DFT results

| crystal | space group | case | functional | remark | result | lab value |
|---|---|---|---|---|---|---|
| V4C2SSe | P-6m2 | - | HSE03+SOC | - | calculated band gap 0.00 eV | - |
| trigonal In2NP | P3m1, No. 156 | - | r2SCAN | without LO-TO splitting | maximum zone-center phonon frequency (no LO-TO splitting) 539 cm⁻¹ | - |
| rhombohedral CaPd2Sn | R-3m, No. 166 | +1.5% uniaxial strain along [1-100] | PBEsol | - | frequency of the lowest Γ-point optical mode (negative values denote imaginary frequencies) 74.27 cm⁻¹ | - |
| tetragonal Ga2CS | I-42d, No. 122 | - | PET-OMAD-S (machine-learned potential) | - | average volume per atom 15.6 Å³ per atom | - |
| orthorhombic ordered Rb0.5Li0.5Br | Immm, No. 71 | at 4.5 GPa | r2SCAN+D3(BJ)-ATM | - | frequency of the lowest Γ-point optical mode (negative values denote imaginary frequencies) 54.27 cm⁻¹; average high-frequency dielectric constant 2.881; n∞ (orientational average) 1.697 | - |
| Ag4Hg2Si2Te5Se3 | P1 | - | r2SCAN | - | average volume per atom 29.5 Å³ per atom | - |
| tetragonal Mg3Y2Hf | P4/mmm, No. 123 | - | PET-OMAD-S (machine-learned potential) | - | Hill shear modulus 24.65 GPa; Young's modulus (Voigt–Reuss–Hill average) 63.24 GPa; second-order elastic constant C11 58.77 GPa; second-order elastic constant C12 41.94 GPa; second-order elastic constant C13 43.95 GPa; second-order elastic constant C33 60.30 GPa | - |
| trigonal SrAg2S2 | P-3m1, No. 164 | - | PET-OMat-S (machine-learned potential) | without LO-TO splitting | maximum zone-center phonon frequency (no LO-TO splitting) 243 cm⁻¹ | - |
| Nb3Mo5 | Cmmm | - | r2SCAN | - | mass per unit volume 9.588 g/cm^3; average nearest-neighbor distance ⟨dNN⟩ 2.767 Å; a-axis length 6.403 Å; cell length b 9.065 Å; lattice constant c 4.526 Å; average distance from the Nb site to its 8 nearest neighbors 2.775 Å | - |
| rhombohedral CuAuSn | R-3m, No. 166 | - | PET-MAD-S 1.6 (machine-learned potential) | - | incompressibility 92 GPa | - |
| YAl2Ga2N5 | R3m | - | r2SCAN | - | frequency of the lowest Γ-point optical mode (negative values denote imaginary frequencies) 25.28 cm⁻¹; average high-frequency dielectric constant 5.583; n∞ (orientational average) 2.363; extraordinary minus ordinary refractive index -0.134 | - |
| rhombohedral PbHgSe2 | R3m, No. 160 | - | r2SCAN+rVV10 | - | average volume per atom 32.4 Å³ per atom | - |
| KF | Fm-3m | +1.6% biaxial strain in the (111) plane | PBEsol | without LO-TO splitting | maximum zone-center phonon frequency (no LO-TO splitting) 176 cm⁻¹ | unstrained KF (Fm-3m): highest zone-centre phonon = 185.8 cm⁻¹ |
| rhombohedral ordered Mg0.75Zn0.25O | R-3m, No. 166 | -1.6% uniaxial strain along [1-100] | PBEsol | - | frequency of the lowest Γ-point optical mode (negative values denote imaginary frequencies) 121.2 cm⁻¹; average lattice thermal conductivity at 300 K 12.00 W/(m·K); lattice contribution to the thermal conductivity normal to the c axis at 300 K 15.07 W/(m·K); c-axis κ_lat at 300 K 5.854 W/(m·K); directionally averaged lattice thermal conductivity at 300 K without isotope scattering 12.54 W/(m·K) | - |
| B4 ZnO | - | +2.4% biaxial strain in the (10-10) plane | LDA | without LO-TO splitting | maximum zone-center phonon frequency (no LO-TO splitting) 546 cm⁻¹ | ZnO (P63mc): highest zone-centre phonon = 552 cm⁻¹ (the silent B1 mode, at 10 K, by inelastic neutron scattering, on a single crystal) |
| tetragonal Pd3CuSn2 | P4/mmm, No. 123 | - | MACE-MPA-0 (machine-learned potential) | - | frequency of the lowest Γ-point optical mode (negative values denote imaginary frequencies) 49.92 cm⁻¹ | - |
| tetragonal Nb3Mn2Pd | P4/mmm, No. 123 | - | BLYP | - | N(E) within ~0.2 eV of EF 0.639 states/eV per atom | - |
| monoclinic K2ScSbTeS3 | Pm, No. 6 | - | PBEsol | - | Hill shear modulus 22.85 GPa; Young's modulus (Voigt–Reuss–Hill average) 57.45 GPa; max. Γ phonon freq. (computed cell) 280.4 cm⁻¹; mixing energy relative to K2ScSbTe4 and K2ScSbS4 in the P2/m structure 36.42 meV/atom; polycrystalline Poisson's ratio ν (Hill average) 0.257; speed of sound (longitudinal, polycrystalline) 4.341 km/s | - |
| orthorhombic ordered AlP0.8As0.2 | Imm2, No. 44 | - | HSE06 | - | calculated band gap 2.14 eV | - |
| rhombohedral BaRhAl2 | R-3m, No. 166 | - | PET-OMat-S (machine-learned potential) | - | Hill shear modulus 28.08 GPa; Young's modulus (Voigt–Reuss–Hill average) 72.66 GPa; second-order elastic constant C11 135.7 GPa; second-order elastic constant C12 53.00 GPa; second-order elastic constant C13 19.32 GPa; second-order elastic constant C33 93.29 GPa | - |
| tetragonal NiCoGa2 | P4/mmm, No. 123 | - | PBEsol | - | N(E) within ~0.2 eV of EF 0.512 states/eV per atom; avg. Fermi velocity vF 4.074 10⁵ m/s | - |
| Y3PdAg2 | P4/mmm | - | rev-vdW-DF2 | - | calculated band gap 0.00 eV | - |
| rhombohedral Sr2CuAl | R3m, No. 160 | - | HISS+SOC | - | N(E) within ~0.2 eV of EF 0.703 states/eV per atom; avg. Fermi velocity vF 4.217 10⁵ m/s | - |
| tetragonal ScTiCu4In2 | P4/mmm, No. 123 | - | AM05 | - | E_form -0.25 eV/atom | - |
| orthorhombic BaAl2Se2Te2 | Cccm, No. 66 | -1% uniaxial strain along [100] | r2SCAN | - | longest Ba–X distance (X = first-shell neighbor) 3.573 Å; mean transverse strain ε_trans 0.278 % | - |
| rhombohedral CdAlSbSe | R3m, No. 160 | -3.6% biaxial strain in the (0001) plane | r2SCAN | - | a-axis length 4.196 Å; lattice constant c 21.76 Å; mass per unit volume 5.107 g/cm^3; average nearest-neighbor distance ⟨dNN⟩ 2.527 Å; minimum first-shell distance around Se 2.417 Å; longest Se–X distance (X = first-shell neighbor) 2.669 Å | - |
| tetragonal CaZn2Al2 | P4/mmm, No. 123 | - | r2SCAN | - | E_form -0.31 eV/atom | - |
| AlB3N4 | P-43m | -3% uniaxial strain along [111] | PBEsol | - | frequency of the lowest Γ-point optical mode (negative values denote imaginary frequencies) 448.8 cm⁻¹; average lattice thermal conductivity at 300 K 158.4 W/(m·K); lattice contribution to the thermal conductivity normal to the c axis at 300 K 148.9 W/(m·K); c-axis κ_lat at 300 K 177.6 W/(m·K); directionally averaged lattice thermal conductivity at 300 K without isotope scattering 167.2 W/(m·K) | - |
| trigonal BaCoSiO6 | P312, No. 149 | on the lattice of BaIrSiO6 | LDA | - | largest atomic spin magnetic moment 1.321 μB | - |
| tetragonal MnPbAl2 | I4/mmm, No. 139 | - | LDA+SOC | - | magnetic moment 0.81 μ_B/atom | - |
| monoclinic Ba2SrGa2AsP3 | Cm, No. 8 | - | r2SCAN | doubtful: the gap is so narrow that the bands may be inverted | electron effective mass 0.31 m_e | - |
| rhombohedral BaIr2Ni | R3m, No. 160 | - | OFR2 | - | average volume per atom 22.1 Å³ per atom | - |